DFT results

When WC-type NbN (at 4.5 GPa) is calculated with PBEsol (remark: doubtful), the c-axis Drude plasma frequency is 1.454 eV. Measurements on NbN (Fm-3m) find a plasma energy of 7.17 eV (film, 295 K, Drude-Lorentz fit to published optical spectra).